Calculated properties

GGA-PBEsol predicts that Ge₃Sc in #63 has a V/N of 18.0 Å3/atom.
GGA-PBEsol gives CHf₂S in #160 a mean density of states in a window of roughly ±0.4 eV centred on EF of 0.147 states/eV per atom, a modulus of rigidity (Hill average) of 137.8 GPa, an E_VRH of 332.9 GPa, a second-order elastic constant C11 of 352.1 GPa, a second-order elastic constant C12 of 88.43 GPa and a second-order elastic constant C13 of 118.0 GPa.
HISS+SOC predicts that a (100)-oriented Cd₃S₂Te surface in #44 (4.3-Å-thick slab) has an EA of 3.26 eV.
As measured, MoO5V (P4/n) has an ordered moment of 0.41 μB (for V, 2 K, neutron powder diffraction). r²SCAN-L gives MoO₅V in #85 a mean density of states in a window of roughly ±0.4 eV centred on EF of 0.142 states/eV per atom, an electron spin polarization in an energy window around EF of 33.70 % and a maximum site-projected spin moment of 0.799 μB.
GGA-PBEsol gives Mg at the Al position (Mg_{Al}) (next to 8 Al and 2 Ga) in AlGa in #38 (1/15 substitution) a substitutional energy of 0.02 eV.
GGA-PBEsol gives Cd at the Ag position (Cd_{Ag}) in Ag₂Al₇Ca₃ in #166 (1/8 substitution) a substitutional energy of 0.43 eV.
GGA-PBEsol gives a neutral Co vacancy in a sheet of CoTeMoO6 (36-atom cell) (remark: not the ground state; doubtful) an E_vac − EF of 7.05 eV.
r²SCAN+D3(BJ) predicts that As at the S position (As_{S}) (3-fold site) in orthorhombic S₃Sb₂ (1/24 substitution) has an a-axis lattice constant of 11.51 angstrom, a b-axis lattice constant of 3.822 angstrom, a unit cell dimension c of 11.21 angstrom, a doped-site bond distance d_avg, averaged over the 3 nearest neighbours of 2.685 angstrom and a relative change in volume per atom of 0.241 %.
PBEsol+D3 predicts that As₅Ga₆N in #157 has a calculated band gap of 0.00 eV.
MACE-MPA-0 (machine-learned potential) gives the (100) surface of Au4Ag3Sn2 in C2/m (13.1 Å film) a surface energy per unit area of 0.57 J m-2.
GGA-PBEsol predicts that a (0001)-oriented Co surface in #191 (3.2-Å-thick slab) has a net magnetization of 1.74 μB per atom.
revTPSS gives a sheet of SbSe2 in C2/m (2 layers) a hole effective mass (harmonic mean over directions) of 0.332 m0.